{"formula": "Cu4SiP8", "sg": "I4_1/a, #88", "case": "at 300 K", "xc": "r²SCAN", "median heat-carrier MFP [nm]": 40, "median group velocity of heat-carrying phonons [km/s]": 3.4, "median phonon scattering time for heat-carrying modes [ps]": 12}
{"formula": "ordered Sn0.5Ge0.5Te", "sg": "R3m, #160", "xc": "r2SCAN+SOC", "remark": "The undoped crystal's own electrons and holes change the coefficient by 10 μV/K or more up to 10¹⁹ per cm³ at 300 K, up to 10²⁰ at 600 K and up to 10²⁰ at 900 K, and the second set's often at heavier doping and lower temperature too. Those values, of which some even have their sign reversed, hang on the overlap, and on giving electrons and holes the same relaxation time. r2SCAN can close a real gap. HSE06 gives these bands a gap of 0.05 eV", "intrinsic a-axis conductivity per unit relaxation time (σa/τ) at T = 300 K [×10¹⁸ per Ω m s]": 4.9, "intrinsic a-axis conductivity per unit relaxation time (σa/τ) at T = 600 K [×10¹⁸ per Ω m s]": 9.7, "intrinsic a-axis conductivity per unit relaxation time (σa/τ) at T = 900 K [×10¹⁸ per Ω m s]": 16, "intrinsic electrical conductivity in the c direction divided by the relaxation time at 300 K [×10¹⁸ per Ω m s]": 4.0, "intrinsic electrical conductivity in the c direction divided by the relaxation time at 600 K [×10¹⁸ per Ω m s]": 7.9, "intrinsic electrical conductivity in the c direction divided by the relaxation time at 900 K [×10¹⁸ per Ω m s]": 13}
{"formula": "4H-BaRhO3", "xc": "r²SCAN", "mean atomic volume [Å3/atom]": 13.8, "observed": "volume = 13.78 Å³/atom (diffraction)"}
{"formula": "Bi3ScO7", "sg": "C222_1, #20", "xc": "r²SCAN", "density of states at the Fermi energy including spin-orbit interaction [per eV per atom]": 0.06}
{"formula": "Sr4Bi2O", "sg": "I4mm", "xc": "r2SCAN+rVV10 and r2SCAN", "remark": "signs depend on the cell's orientation", "piezoelectric charge coefficient d15 [pC/N]": 0.2, "piezoelectric charge coefficient d31 [pC/N]": -14.3, "piezoelectric charge coefficient d33 [pC/N]": 59.5}
{"formula": "cubic TiS2", "sg": "Fd-3m", "xc": "r2SCAN+SOC", "remark": "The undoped crystal's own electrons and holes change the coefficient by 10 μV/K or more up to 10¹⁹ per cm³ at 300 K, up to 10²⁰ at 600 K and up to 10²⁰ at 900 K, and the second set's often at heavier doping and lower temperature too. Those values, of which some even have their sign reversed, hang on the gap, and on giving electrons and holes the same relaxation time. r2SCAN usually makes a gap too narrow. HSE06 gives these bands a gap of 0.23 eV", "Seebeck coefficient S (undoped, DOS scattering, 300 K) [μV K⁻¹]": -27, "Seebeck coefficient S (undoped, DOS scattering, 600 K) [μV K⁻¹]": -35, "Seebeck coefficient S (undoped, DOS scattering, 900 K) [μV K⁻¹]": -30}
{"formula": "Ca2CrF8", "sg": "P-1, #2", "xc": "r2SCAN+U", "remark": "has imaginary modes", "largest imaginary phonon frequency [cm^-1]": -32, "max. phonon frequency [cm^-1]": 759, "highest zone-center longitudinal optical phonon frequency [cm^-1]": 759}
{"formula": "Mg2HfO4", "sg": "Fd-3m, #227", "case": "conduction-band electrons", "xc": "HSE06+SOC", "Seebeck coefficient S at T = 300 K and doping concentration 1e+18 cm⁻³ [μV K⁻¹]": -373, "Seebeck coefficient S at T = 300 K and doping concentration 1e+19 cm⁻³ [μV K⁻¹]": -185, "Seebeck coefficient S at T = 300 K and doping concentration 1e+20 cm⁻³ [μV K⁻¹]": -55}
{"formula": "arsenopyrite-type RuSbS", "xc": "r²SCAN", "one-dimensional r.m.s. amplitude of vibration of ruthenium atoms at 298 K [Å]": 0.052, "one-dimensional r.m.s. amplitude of vibration of antimony atoms at 298 K [Å]": 0.060, "one-dimensional r.m.s. amplitude of vibration of sulfur atoms at 298 K [Å]": 0.062}
{"formula": "orthorhombic Bi2SiO5", "sg": "Cmc2_1, #36", "xc": "r²SCAN", "S11 at 0 K [1/TPa]": 10.0, "S22 at 0 K [1/TPa]": 8.72, "S33 at 0 K [1/TPa]": 6.31, "S12 at 0 K [1/TPa]": -4.04, "S13 at 0 K [1/TPa]": -0.75, "S23 at 0 K [1/TPa]": -0.78}
{"formula": "antiperovskite Ti3AlN", "case": "N 1s photoelectron line, reference: TiN, in space group 225", "xc": "r²SCAN", "EB referred to the Fermi level [eV]": 397.21, "core-level binding energy shift [eV]": 0.04, "core-level shift in the initial-state approximation [eV]": -0.01, "screening contribution to ΔEB [eV]": 0.05}
{"formula": "BaSF", "sg": "C2/m", "xc": "r²SCAN", "static k value": 9.5}
{"formula": "Pt5AlP", "sg": "P4/mmm, #123", "case": "holes", "xc": "HSE06+SOC", "maximum PF/τ at 300 K [×10¹⁰ W/(m K² s)]": 0.77, "maximum PF/τ at 600 K [×10¹⁰ W/(m K² s)]": 1.9, "maximum PF/τ at 900 K [×10¹⁰ W/(m K² s)]": 2.5}
{"formula": "Al2TeS2", "sg": "I4_1md, #109", "case": "holes", "xc": "HSE06+SOC", "Seebeck coefficient S at T = 600 K and doping concentration 1e+18 cm⁻³ [μV K⁻¹]": 764, "Seebeck coefficient S at T = 600 K and doping concentration 1e+19 cm⁻³ [μV K⁻¹]": 566, "Seebeck coefficient S at T = 600 K and doping concentration 1e+20 cm⁻³ [μV K⁻¹]": 367, "Seebeck coefficient S at T = 600 K and doping concentration 1e+21 cm⁻³ [μV K⁻¹]": 170}
{"formula": "Ag4CdGe2S7", "sg": "Cc", "xc": "r2SCAN+SOC", "remark": "The undoped crystal's own electrons and holes change the coefficient by 10 μV/K or more up to 10¹⁸ per cm³ at 900 K, and the second set's often at heavier doping and lower temperature too. Those values hang on the gap, and on giving electrons and holes the same relaxation time. r2SCAN usually makes a gap too narrow. HSE06 gives these bands a gap of 1.85 eV", "Seebeck coefficient S (undoped, DOS scattering, 900 K) [μV K⁻¹]": -592}
{"formula": "BaSrZnAs2", "sg": "Cmc21", "xc": "r2SCAN+SOC", "remark": "The undoped crystal's own electrons and holes change the coefficient by 10 μV/K or more up to 10¹⁸ per cm³ at 900 K, and the second set's often at heavier doping and lower temperature too. Those values hang on the gap, and on giving electrons and holes the same relaxation time. r2SCAN usually makes a gap too narrow. HSE06 gives these bands a gap of 1.08 eV", "thermopower S (undoped, T = 600 K) [μV K⁻¹]": -195, "thermopower S (undoped, T = 900 K) [μV K⁻¹]": -151}
{"formula": "Mg(HSeO3)2", "sg": "P21/c", "xc": "r²SCAN", "Fröhlich polaron constant α of conduction electrons": 3.50, "electron-polaron binding energy Eb [meV]": 258, "polaron effective mass m*p (electron) [m0]": 4.4, "hole Fröhlich coupling constant": 7.23, "mean polar LO phonon energy [meV]": 70}
{"formula": "ScF3", "sg": "Pm-3m, #221", "xc": "r²SCAN", "vibrational frequency with the highest IR intensity [cm^-1]": 468, "highest infrared intensity among the vibrational modes [km/mol]": 1633, "total infrared intensity [km/mol]": 2148, "frequency of the highest polar LO mode [cm^-1]": 672}
{"formula": "In2AlMoO6", "sg": "R3, #146", "case": "at 600 K", "xc": "r2SCAN+U", "κ_lat [W m⁻¹ K⁻¹]": 5.2, "lattice thermal conductivity κ_pure of isotopically pure material [W m⁻¹ K⁻¹]": 5.3, "κph with boundary scattering for 100 nm grains [W m⁻¹ K⁻¹]": 3.6, "lattice contribution to the thermal diffusivity [mm²/s]": 1.6, "volumetric heat capacity at constant volume [MJ/(m³ K)]": 3.38, "anharmonic phonon linewidth as a percentage of phonon frequency (weighted by heat capacity)": 3.5}
{"formula": "Cu2InAlSe2S2", "sg": "P1, #1", "xc": "r²SCAN", "refractive index for light polarized at θ = 40° from z and φ = 176° from x": 2.738, "refractive index for light polarized at θ = 90° from z and φ = −93° from x": 2.766, "refractive index for light polarized at θ = 50° from z and φ = −3° from x": 2.796}
{"formula": "Ag3HfF7", "sg": "Cm, #8", "case": "conduction-band electrons", "xc": "HSE06+SOC", "Seebeck coefficient S at T = 900 K and doping concentration 1e+18 cm⁻³ [μV K⁻¹]": -584, "Seebeck coefficient S at T = 900 K and doping concentration 1e+19 cm⁻³ [μV K⁻¹]": -387, "Seebeck coefficient S at T = 900 K and doping concentration 1e+20 cm⁻³ [μV K⁻¹]": -198, "Seebeck coefficient S at T = 900 K and doping concentration 1e+21 cm⁻³ [μV K⁻¹]": -61}
{"formula": "ordered Mg0.5Hg0.5Te", "sg": "I-42d, #122", "xc": "HSE06+SOC", "undoped electrical conductivity over relaxation time at 900 K [×10¹⁸ per Ω m s]": 0.00097}
{"formula": "chalcopyrite BeSiAs2", "sg": "I-42d, #122", "case": "at 300 K", "xc": "r²SCAN", "cutoff frequency for 50% of the phonon heat transport [cm^-1]": 90, "cutoff frequency for 90% of the phonon heat transport [cm^-1]": 149}
{"formula": "wurtzite AlSb", "case": "at 600 K", "xc": "r2SCAN+rVV10", "phonon thermal conductivity along the a axis [W m⁻¹ K⁻¹]": 18, "κL,b [W m⁻¹ K⁻¹]": 18, "lattice thermal conductivity along the c axis [W m⁻¹ K⁻¹]": 18}